First-principles data

crystal; space group; case; functional; remark; result; experiment
rhombohedral ScInY2O6; R3; -; GGA-PBEsol; -; E_form -3.14 eV atom⁻¹; -
TaWCo3Cu; R3m; -; r²SCAN; -; density of states within about 0.2 eV of the Fermi energy 1.244 states/eV per atom; -
orthorhombic ordered Sc0.25Al0.75N; Pmm2; on the lattice of GaAl3N4; GGA-PBE; without LO-TO splitting; highest optical phonon frequency at Γ 775 cm⁻¹; -
tetragonal Sr2TiN2Br2; I4/mmm; at 10 GPa; GGA-PBEsol; -; "unit cell dimension a 4.020 Å; lattice constant c 14.76 Å; mass density 5.721 g/cm³; nearest-neighbor distance averaged over all atoms 2.358 Å"; -
trigonal AgScO2; P3m1; -; r²SCAN; doubtful: the cell is unstable against strain in DFT; "single-crystal elastic constant C11 133.7 GPa; single-crystal elastic constant C12 93.80 GPa; single-crystal elastic constant C13 69.95 GPa; single-crystal elastic constant C33 134.6 GPa; single-crystal elastic constant C44 0.27 GPa"; -
beta-quartz SiO2; -; +1% uniaxial strain along [11-20]; Vashishta (force field); -; "elastic strain energy 0.296 meV atom⁻¹; uniaxial normal stress (compression negative) 0.672 GPa"; -
cubic Cr3Si; Fm-3m; -; PET-OMat-S (machine-learned potential); -; E_form -0.17 eV atom⁻¹; Cr3Si (Pm-3n): formation enthalpy = -30 kcal/mol, or -0.325 eV/atom (298 K)
GdLuBr6; -; sheet; GGA-PBE; -; "nearest-neighbor distance averaged over all atoms 2.770 Å; thickness t measured between outermost atomic centres 3.209 Å; unit cell dimension a 7.218 Å; average distance from the Lu site to its 6 nearest neighbors 2.759 Å"; -
YPb2TaO6; Amm2; +4.5% uniaxial strain along [010], other dimensions held; GGA-PBE; -; minimum optical phonon frequency ω_min at the Γ point (imaginary modes negative) 37.33 cm⁻¹; -
Ge3Si3N8; Pm; -; GGA-PBEsol; -; calculated minimum direct band gap 3.137 eV; -
trigonal Mg2SiO4; P-3m1; -1% uniaxial strain along [0001]; GGA-PBEsol; -; "unit cell dimension a 5.963 Å; lattice constant c 4.743 Å; mass density 3.200 g/cm³; nearest-neighbor distance averaged over all atoms 1.770 Å; smallest first-neighbour distance of silicon 1.618 Å; longest Si–X distance (X = first-shell neighbor) 1.662 Å"; unstrained Mg2SiO4 (olivine, Pnma): density = 3.22 g/cm³
BiInSe2Te; -; sheet; GGA-PBE; doubtful; CBM depth below vacuum 4.52 eV; -
Sr2TiNbO6; P4/mmm; +3% shear strain between [110] and [001]; GGA-PBEsol; -; "density of states within about 0.2 eV of the Fermi energy 0.189 states/eV per atom; elastic strain energy 3.010 meV atom⁻¹; shearing stress 2.595 GPa"; -
tetragonal Al2AsBi; P-4m2; -; r²SCAN; -; average volume per atom 27.2 Å3/atom; -
tetragonal ordered Si0.25Ge0.75; P-4m2; -; GGA-PBEsol; -; average volume per atom 22.0 Å3/atom; -
monoclinic Y2GaAlN4; P2/m; on the lattice of Y2ScAlN4; r²SCAN; without LO-TO splitting; highest optical phonon frequency at Γ 591 cm⁻¹; -
rhombohedral Sc2GaAlS6; R3; -; GGA-PBEsol; -; "mass density 3.283 g/cm³; nearest-neighbor distance averaged over all atoms 2.405 Å; unit cell dimension a 6.291 Å; lattice constant c 16.78 Å; average distance from the S site to its 4 nearest neighbors 2.509 Å"; -
rhombohedral MnSnCl6; R3; +3% biaxial strain in the (0001) plane, other dimensions held; LDA; -; magnetic moment 0.62 Bohr magnetons per atom; -
GeSi2; Imm2; at 1 GPa; GW (G₀W₀@PBE); -; calculated minimum direct band gap 1.543 eV; -
ZrTiVSi3; Amm2; -; PET-OMat-S (machine-learned potential); -; average volume per atom 15.6 Å3/atom; -
chalcopyrite CuGaSe2; -; +1% biaxial strain in the (001) plane; GGA-PBE; -; "elastic strain energy 1.061 meV atom⁻¹; average in-plane normal stress (+ tensile, − compressive) 0.750 GPa"; -
MnZnS2; Cm; +1% biaxial strain in the (001) plane, other dimensions held; GGA-PBE; -; magnetic moment 0.00 Bohr magnetons per atom; -
monoclinic Hf2ZrTiSi4; Pm; -0.8% biaxial strain in the (010) plane; revPBE; -; calculated band gap E_g 0.00 eV; -
CoBr2; -; sheet, +2.4% uniaxial strain along a shortest lattice vector, other dimensions held; optB88-vdW; -; CBM depth below vacuum 5.97 eV; -
trigonal In3Ga2AlSb6; P3m1; P3m1 order with 0% unlike pairs; GGA-PBEsol; -; average volume per atom 31.7 Å3/atom; -
orthorhombic BaSrCoNiO5; Pmmm; at 4 GPa; LDA; -; "density of states within about 0.2 eV of the Fermi energy 0.755 states/eV per atom; spin polarization ratio near the Fermi energy -73.27 %; largest single-site spin moment (m_max) 1.880 Bohr magnetons"; -
trigonal AlYO3; P3m1; at 2 GPa; GW (G₀W₀@PBE); -; calculated minimum direct band gap 4.739 eV; -
monoclinic ordered PdGe0.5Si0.5; P2_1/m; -; PET-OMat-S (machine-learned potential); -; minimum optical phonon frequency ω_min at the Γ point (imaginary modes negative) 84.19 cm⁻¹; -
alpha-Si3N4; P31c; -1.5% uniaxial strain along [0001], other dimensions held; GGA-PBEsol; -; "elastic strain energy 3.447 meV atom⁻¹; uniaxial normal stress (compression negative) -6.815 GPa"; -
rhombohedral ordered Sc0.625Al0.375N; R-3m; -1.5% uniaxial strain along [1-100]; GGA-PBEsol; -; average volume per atom 10.0 Å3/atom; -
hexagonal MoB2; P6_3/mmc; +4.5% biaxial strain in the (11-20) plane; GGA-PBEsol; -; average volume per atom 10.0 Å3/atom; unstrained MoB2 (P6/mmm): volume = 8.36 Å³/atom (diffraction)
trigonal NiZnSn2; P-3m1; -; GGA-PBEsol; without LO-TO splitting; highest optical phonon frequency at Γ 236 cm⁻¹; -